First-principles data

α-dilithium oxide, under uniaxial strain of +2.4% in the [110] direction by rigid-ion Morse (force field) => cell volume per atom 8.3 Å^3/atom [lab value: unstrained Li2O (Fm-3m): volume = 8.23 Å³/atom (diffraction)]
Pb6SnS3Te4 (Cm) by hybrid DFT (HSE06) => calculated minimum vertical band gap 0.786 eV
magnesium metaphosphate (MgP2O6) (C2/m), lattice parameters set to MgAs2O6 values by hybrid DFT (HSE06) => calculated minimum vertical band gap 6.441 eV
La3YS6 (lanthanum yttrium sulfide) (P3m1) by hybrid DFT (HSE06) => cell volume per atom 25.9 Å^3/atom
WRu2VC4 (tungsten ruthenium vanadium carbide) (Pmm2) by DFT (r2SCAN) => electron-phonon interaction constant lambda 0.149, electron mean free path at 300 K 17.39 nm
W2AlSb3 (P-4m2) by DFT (PBEsol) => ρ0 × λ (∥ c) 32.81 10⁻¹⁶ Ω m²
TiTaN2 (titanium tantalum nitride) (P-3m1) by optB88-vdW (remark: without LO-TO splitting) => top zone-centre optical mode 511 1/cm
NbS2F2 (P-1) by SevenNet-l3i5+D3(BJ) (machine-learned potential) => cell volume per atom 16.9 Å^3/atom
LaSr2SbO6 (C2/m) by DFT (LDA) (remark: doubtful: it includes the strain energy of another functional's geometry) => ΔHf -2.93 eV atom⁻¹
TaWN (tantalum tungsten nitride) (P4/nmm) by DFT (PBEsol) => ΔHf -0.84 eV atom⁻¹
intermetallic Sr2PtAl (Amm2) by BEEF-vdW => cell volume per atom 30.6 Å^3/atom
Li2CaMgBr6 (lithium calcium magnesium bromide) (R3) by DFT (r2SCAN) => electron effective mass m* 0.35 mₑ